When MnCo2Zn (space group No. 166) is calculated with r²SCAN (remark: not the ground state; doubtful), the volume is 11.8 Å³ per atom.

We ran PET-OMat-S (machine-learned potential) on FeCo2Ga3 (space group No. 123) and found that its energy of formation is -0.20 eV per atom.

When Hg3Bi2S2Cl8 (space group C2/m) (+1.6% biaxial strain in the (100) plane) is calculated with rev-vdW-DF2 (remark: doubtful), the hole mass (harmonic mean over directions) is 1.665 m_e.

When BaTaO3 (space group No. 194) is calculated with r²SCAN, the energy of formation is -3.13 eV per atom.

We ran r²SCAN on tetragonal zircon BiVO4 (space group I41/amd) (+1.2% biaxial strain in the (001) plane) and found that its lattice constant a is 7.397 Å, its lattice constant c is 6.407 Å, its density is 6.137 g/cm³, its mean distance to the nearest neighbour is 1.837 Å, its shortest distance from Bi to its first shell of neighbours is 2.421 Å and its longest distance from Bi to its first shell of neighbours is 2.499 Å. Measurements on unstrained BiVO4 (dreyerite, I41/amd) find a density of 6.25 g/cm³ (X-ray). Measurements on unstrained BiVO4 (I41/amd) find a = 7.303, c = 6.584 Å (diffraction).

When GaBN2 (space group No. 156) (under biaxial strain of -2% in the (0001) plane) is calculated with MVS, the hole mass (harmonic mean over directions) is 0.729 m_e.

We ran HSE on K4CuAgSbBi (space group Cm) (+1.5% uniaxial strain along [001], other dimensions held) and found that its computed band gap is 1.49 eV.

We ran r²SCAN on MgAl2Se2S2 (space group C2) and found that its volume is 23.5 Å³ per atom.